Within r²SCAN, Be2SiO4 [I-42d] is found to have a formation energy from the elements of -2.94 eV per atom. Measurements on Be2SiO4 (phenacite, R-3) find a formation enthalpy of -2143 kJ/mol (298 K).
MgZn2-type Re2Sc (10-10) was studied in GGA-PBE, where its electron work function equals 3.73 eV.
Within r²SCAN, beta-magnesium arsenide [P-3m1, #164] is found to have a formation energy from the elements of -0.76 eV per atom. Experimentally, Mg3As2 (phase not stated) has a formation enthalpy of -371.5 kJ/mol (298 K).
Within GGA-PBE, tetragonal Be2Ni2Pt [P4/nmm, #129] (spin-unpolarized) is found to have a formation energy from the elements of -0.42 eV per atom.
A neutral missing O atom in monoclinic MnNaNi2O6 [C2, #5] was studied in r2SCAN+U, where its total magnetic moment difference (cell with one vacancy minus perfect cell) equals 0.00 Bohr magnetons.
Within r²SCAN, tetragonal thorium orthosilicate [I41/amd, #141] is found to have a mean atomic volume of 13.5 Å³ per atom. In the lab, it shows a volume of 13.45 Å³/atom (diffraction).
orthorhombic BeIr (111) [Cmcm, #63] was studied in GGA-PBE, where its surface energy per unit area equals 2.32 J/m2.
trigonal Be2GeRh3 [P-3m1, #164] was studied in r²SCAN, where its density equals 9.45 g cm⁻³, its energy relative to competing phases equals -10 meV/atom, its E_coh equals 5.31 eV per atom and its N(E_F) equals 0.17 per eV per atom.
hexagonal BaGeO9Si3 [P-6c2, #188] was studied in GGA-PBEsol, where its net magnetic moment μ equals 0.00 μB/atom.
cubic yttrium hexaboride [Pm-3m, #221] was studied in GGA-PBE, where its net magnetic moment μ equals 0.00 μB/atom.
Within GGA-PBE, cubic Hg4Pt [Im-3m, #229] is found to have a mean atomic volume of 25.8 Å³ per atom. Experiment gives Hg4Pt (Im-3m) a volume of 23.67 Å³/atom (diffraction).
threefold vacancy beside Ti and Mg in HfO2 at Δμ(O) = −2 eV was studied in r2SCAN (Freysoldt) (remark: Fermi level 2 eV below the conduction edge), where its defect formation energy equals 1.72 eV.